{"compound": "Cu₃AgCo₄", "space_group": "#139", "system": "under uniaxial strain of +1.6% in the [001] direction", "method": "PBE", "cell length a [Å]": 3.536, "c [Å]": 15.72, "ρ [g/cm³]": 9.027, "mean nearest-neighbour (NN) spacing [Å]": 2.500, "minimum first-shell distance around Cu [Å]": 2.500, "longest Cu bond length in the first coordination shell [Å]": 2.711}
{"compound": "RuIrSi4", "space_group": "R-3m", "system": "at 2.5 GPa", "method": "PBEsol", "cell length a [Å]": 3.806, "c [Å]": 21.18, "ρ [g/cm³]": 7.604, "mean nearest-neighbour (NN) spacing [Å]": 2.442, "average distance from the Ir site to its 8 nearest neighbors [Å]": 2.457}
{"compound": "Ga₂YN₃", "space_group": "#8", "system": "at 2.5 GPa", "method": "PBEsol", "cell length a [Å]": 12.15, "unit-cell edge length b [Å]": 3.370, "c [Å]": 7.953, "ρ [g/cm³]": 5.694, "mean nearest-neighbour (NN) spacing [Å]": 1.978, "minimum first-shell distance around Ga [Å]": 1.891}
{"compound": "Zn₂HgO₃", "space_group": "#146", "system": "biaxial ε∥ = +3.6%, (0001) plane", "method": "PBEsol", "cell length a [Å]": 5.987, "c [Å]": 16.14, "ρ [g/cm³]": 7.541, "mean nearest-neighbour (NN) spacing [Å]": 2.027, "minimum first-shell distance around Hg [Å]": 2.238, "longest Hg bond length in the first coordination shell [Å]": 2.300}
{"compound": "ordered Zr₀.₈Hf₀.₂O₂", "space_group": "#71", "method": "r2SCAN", "cell length a [Å]": 3.594, "unit-cell edge length b [Å]": 5.083, "c [Å]": 17.97, "ρ [g/cm³]": 7.114, "mean nearest-neighbour (NN) spacing [Å]": 2.197}
{"compound": "HfZrSi2O8", "space_group": "I-4m2", "method": "PBE", "cell length a [Å]": 6.649, "c [Å]": 6.018, "ρ [g/cm³]": 5.666, "mean nearest-neighbour (NN) spacing [Å]": 1.723, "minimum first-shell distance around Zr [Å]": 2.145, "longest Zr bond length in the first coordination shell [Å]": 2.286}
{"compound": "NiBiO₃", "space_group": "#161", "method": "PBEsol", "cell length a [Å]": 5.424, "c [Å]": 13.07, "ρ [g/cm³]": 9.444, "mean nearest-neighbour (NN) spacing [Å]": 2.020}
{"compound": "HfZr3O8", "space_group": "Amm2", "method": "PBE", "cell length a [Å]": 3.617, "unit-cell edge length b [Å]": 7.232, "c [Å]": 10.54, "ρ [g/cm³]": 6.986, "mean nearest-neighbour (NN) spacing [Å]": 2.076, "minimum first-shell distance around Hf [Å]": 2.070}
{"compound": "CdBa₂TeS₆", "space_group": "#87", "system": "at 4.5 GPa", "method": "PBEsol", "cell length a [Å]": 6.524, "c [Å]": 11.16, "ρ [g/cm³]": 4.942, "mean nearest-neighbour (NN) spacing [Å]": 2.650, "minimum first-shell distance around Te [Å]": 2.533, "longest Te bond length in the first coordination shell [Å]": 2.634}
{"compound": "Mn₅SbO₁₂", "space_group": "#12", "system": "biaxial ε∥ = +3.6%, (001) plane", "method": "PBE+D3(BJ)", "cell length a [Å]": 5.281, "unit-cell edge length b [Å]": 9.148, "c [Å]": 8.947, "ρ [g/cm³]": 4.611, "mean nearest-neighbour (NN) spacing [Å]": 1.972, "minimum first-shell distance around O [Å]": 1.961}
{"compound": "GeSc₂Se₂Te₂", "space_group": "#25", "method": "PBE", "cell length a [Å]": 5.663, "unit-cell edge length b [Å]": 5.738, "c [Å]": 11.53, "ρ [g/cm³]": 5.104, "mean nearest-neighbour (NN) spacing [Å]": 2.756, "minimum first-shell distance around Te [Å]": 2.816}
{"compound": "IrCoNi2Al4", "space_group": "Pmmm", "method": "PBEsol", "cell length a [Å]": 2.897, "unit-cell edge length b [Å]": 5.774, "c [Å]": 5.775, "ρ [g/cm³]": 8.188, "mean nearest-neighbour (NN) spacing [Å]": 2.480}
{"compound": "Pt2CuIn", "space_group": "P4/mmm", "method": "PBEsol", "cell length a [Å]": 4.008, "c [Å]": 3.779, "ρ [g/cm³]": 15.55, "mean nearest-neighbour (NN) spacing [Å]": 2.754}
{"compound": "ordered Ga₀.₇₅Al₀.₂₅As", "space_group": "#156", "method": "PBE", "cell length a [Å]": 4.051, "c [Å]": 13.33, "ρ [g/cm³]": 4.696, "mean nearest-neighbour (NN) spacing [Å]": 2.484}
{"compound": "TiMoS4", "space_group": "P2/m", "system": "+3% biaxial strain in the (001) plane", "method": "PBE+D3(BJ)", "cell length a [Å]": 5.771, "unit-cell edge length b [Å]": 3.338, "c [Å]": 6.117, "ρ [g/cm³]": 4.038, "mean nearest-neighbour (NN) spacing [Å]": 2.425, "minimum first-shell distance around Ti [Å]": 2.420}
{"compound": "Ni₃RuGe₂Si₂", "space_group": "#6", "method": "PBE", "cell length a [Å]": 5.538, "unit-cell edge length b [Å]": 3.155, "c [Å]": 6.120, "ρ [g/cm³]": 7.432, "mean nearest-neighbour (NN) spacing [Å]": 2.351, "conventional unit-cell parameter β [°]": 90.58}
{"compound": "SnSi₃C₂Ge₂", "space_group": "#156", "method": "rev-vdW-DF2", "cell length a [Å]": 3.168, "c [Å]": 14.85, "ρ [g/cm³]": 4.789, "mean nearest-neighbour (NN) spacing [Å]": 2.148}
{"compound": "cubic Na3SbSe4", "space_group": "I-43m", "method": "PBE", "cell length a [Å]": 7.567, "ρ [g/cm³]": 3.884, "mean nearest-neighbour (NN) spacing [Å]": 2.739, "experiment": "a = 7.48 Å (powder XRD)"}
{"compound": "Bi₂Sn₃", "space_group": "#224", "method": "PBE", "cell length a [Å]": 7.321, "ρ [g/cm³]": 6.551, "mean nearest-neighbour (NN) spacing [Å]": 3.170, "minimum first-shell distance around Bi [Å]": 3.170, "longest Bi bond length in the first coordination shell [Å]": 3.170}
{"compound": "Mo₂NbTiN₄", "space_group": "#8", "method": "PBEsol", "cell length a [Å]": 10.30, "unit-cell edge length b [Å]": 2.946, "c [Å]": 5.372, "ρ [g/cm³]": 8.125, "mean nearest-neighbour (NN) spacing [Å]": 2.080, "conventional unit-cell parameter β [°]": 102.9}
{"compound": "alpha-MoB2", "space_group": "P6/mmm", "system": "-2% biaxial strain in the (0001) plane", "method": "PBEsol", "cell length a [Å]": 2.956, "c [Å]": 3.351, "ρ [g/cm³]": 7.697, "mean nearest-neighbour (NN) spacing [Å]": 1.935, "minimum first-shell distance around B [Å]": 1.707, "longest B bond length in the first coordination shell [Å]": 1.707, "experiment": "unstrained MoB2 (AlB2 type, P6/mmm): a = 3.05, c = 3.113 Å (high-temperature form); unstrained MoB2 (hexagonal, P6/mmm): density = 7.8 g/cm³"}
{"compound": "Al₂InPAs₂", "space_group": "#119", "method": "r2SCAN", "cell length a [Å]": 4.062, "c [Å]": 17.26, "ρ [g/cm³]": 4.077, "mean nearest-neighbour (NN) spacing [Å]": 2.460, "minimum first-shell distance around As [Å]": 2.454, "longest As bond length in the first coordination shell [Å]": 2.604}
{"compound": "MgB2ZrO6", "space_group": "R-3", "method": "PBEsol", "cell length a [Å]": 4.756, "c [Å]": 15.09, "ρ [g/cm³]": 3.928, "mean nearest-neighbour (NN) spacing [Å]": 1.529, "minimum first-shell distance around Zr [Å]": 2.105, "longest Zr bond length in the first coordination shell [Å]": 2.105}
{"compound": "Cr₂K₃O₂F₇", "space_group": "#15", "method": "PBE+U", "cell length a [Å]": 5.912, "unit-cell edge length b [Å]": 10.21, "c [Å]": 14.64, "conventional unit-cell parameter β [°]": 90.70}